Crystal; Space group; System; Theory; Result; experimental value
InGa4N5; Imm2; neutral N vacancy (next to 2 Ga and 2 In), 30-atom cell; r2SCAN; "calculated maximum bandgap in the neighbourhood of the Fermi energy 1.835 eV; calculated energy gap between occupied and unoccupied states 0.000 eV"; InGa4N5 (alloy, P63mc): band gap 2.58 eV (film, 51 nm, band-edge photoluminescence peak)
CsK2YI6; R3; -; AM05; "calculated maximum bandgap in the neighbourhood of the Fermi energy 3.587 eV; calculated energy gap between occupied and unoccupied states 3.587 eV"; -
orthorhombic perovskite PbZrO3; Pbam; tin on the lead site (8-fold site), substituted fraction x = 1/8; r2SCANh; "calculated maximum bandgap in the neighbourhood of the Fermi energy 3.534 eV; calculated energy gap between occupied and unoccupied states 3.534 eV"; -
TaNbV2O10; P1; neutral oxygen monovacancy (site 8 of 10), 28 atoms per supercell; DSH; "calculated maximum bandgap in the neighbourhood of the Fermi energy 4.496 eV; calculated energy gap between occupied and unoccupied states 4.496 eV; total spin magnetic moment of the cell 2 μB; highest spin magnetic moment among all atomic sites 0.833 μB"; -
SnCl2; C2/m; -; BEEF-vdW; "calculated maximum bandgap in the neighbourhood of the Fermi energy 2.251 eV; calculated energy gap between occupied and unoccupied states 2.251 eV"; SnCl2 (Pnma): band gap 3.9 eV
IrTe6I3; R-3c; -; r2SCAN+rVV10; "calculated maximum bandgap in the neighbourhood of the Fermi energy 0.997 eV; calculated energy gap between occupied and unoccupied states 0.997 eV"; -
delafossite CuGaO2; -; aluminum on the gallium site, 14.3% Al doping; PBE0; "calculated maximum bandgap in the neighbourhood of the Fermi energy 3.335 eV; calculated energy gap between occupied and unoccupied states 3.335 eV"; undoped CuGaO2 (R-3m): band gap 2.55 eV (powder, optical absorption)
Bi2O3; Pbcn; -; HSE06; "calculated maximum bandgap in the neighbourhood of the Fermi energy 2.988 eV; calculated energy gap between occupied and unoccupied states 2.988 eV"; Bi2O3 (α, monoclinic, P21/c): band gap 2.8 eV
Sc2Ga2GeO8; C2/m; neutral Sc interstitial, 26-atom cell; HSE06; "calculated maximum bandgap in the neighbourhood of the Fermi energy 1.704 eV; calculated energy gap between occupied and unoccupied states 1.055 eV; total spin magnetic moment of the cell 1 μB; highest spin magnetic moment among all atomic sites 0.174 μB"; -
Lu2O2S; P-3m1; -; AM05; "calculated maximum bandgap in the neighbourhood of the Fermi energy 2.978 eV; calculated energy gap between occupied and unoccupied states 2.978 eV"; optical gap 4.48 eV (at an unstated temperature, by diffuse reflectance, on a powder)
Ga6P3AsSb2; P3m1; selenium on the antimony site (site 2 of 2), substituted fraction x = 1/6; HSE06; "calculated maximum bandgap in the neighbourhood of the Fermi energy 0.221 eV; calculated energy gap between occupied and unoccupied states 0.000 eV"; -
Ca2SnO4; Pbam; Pb substituting for Ca, 1 in 8; HSE06; "calculated maximum bandgap in the neighbourhood of the Fermi energy 3.366 eV; calculated energy gap between occupied and unoccupied states 3.366 eV"; undoped Ca2SnO4 (Pbam): band gap 5.05 eV